Formula, Space group, Theory, Remark, Bulk elastic modulus [GPa], experiment
Zn2Pt3Si, R-3m, PET-OMAD-S (machine-learned potential), -, 182, -
monoclinic Al1 Mg1 Sb1 Te1, "Cm, monoclinic", PBEsol, -, 44, -
rhombohedral Ag1 Bi6 Pt1, "R-3, rhombohedral", r2SCAN, -, 47, -
orthorhombic Fe6 In2 Pb1 Sn3, "Imm2, orthorhombic", PBEsol, not the ground state, 110, -
monoclinic As6 Mg4 Nb1 Sb1, "Cm, monoclinic", PET-MAD-S 1.6+D3(BJ) (machine-learned potential), -, 52, -
Mo4C3, R3m, PBEsol, -, 322, -
rhombohedral Ga1 N1 Ti6, "R-3, rhombohedral", PBEsol, -, 138, -
CaZnAs, C2/m, PET-OMAD-S (machine-learned potential), -, 52, -
NbMo2, I4/mmm, optPBE-vdW, -, 228, -
cubic Co1 Sn1 Tc1 Ti1, "F-43m, cubic", MACE-MPA-0 (machine-learned potential), -, 190, -
tetragonal Ag1 Cu3 Pd2, "P4/mmm, tetragonal", PBEsol, -, 167, -
InSb5Se4Te5, Cm, MACE-MPA-0+D3(BJ) (machine-learned potential), -, 32, -
orthorhombic La3 P1 Se2, "Immm, orthorhombic", PET-OMat-S (machine-learned potential), -, 67, -
orthorhombic ordered Hg0.25Zn0.75Se, "Pmn2_1, orthorhombic", HISS+SOC, -, 65, -
monoclinic Ca1 Mg5 Sn6, "C2/m, monoclinic", PBEsol, -, 48, -
monoclinic ordered Al2In0.5Ga0.5NAs2, "Cm, monoclinic", PET-OMAD-S (machine-learned potential), -, 78, -
ZrTi3Ge2, I4mm, PET-MAD-S 1.6 (machine-learned potential), -, 107, -
orthorhombic Ag1 Mg1 O2, "Cmmm, orthorhombic", SevenNet-0 (machine-learned potential), -, 101, -
hexagonal Ba1 Cu1 Mg1, "P-62m, hexagonal", PET-OMAD-S (machine-learned potential), -, 28, -
rhombohedral ordered K2.5Li0.5Sb0.5As0.5, "R3m, rhombohedral", MACE-MPA-0 (machine-learned potential), -, 15, -
tetragonal Bi2 Si1 Ti4, "I4/mcm, tetragonal", MACE-MPA-0 (machine-learned potential), -, 96, -
orthorhombic Ir1 Mo4 Ru1 W2, "Pmmm, orthorhombic", PBEsol, -, 310, -
chalcopyrite silver gallium ditelluride, -, r2SCAN, -, 47, "bulk modulus 41.2 GPa (by x-ray diffraction under pressure, on a powder)"
trigonal Hf2 S4 Se2 Ti1, "P-3m1, trigonal", vdW-DF2, -, 32, -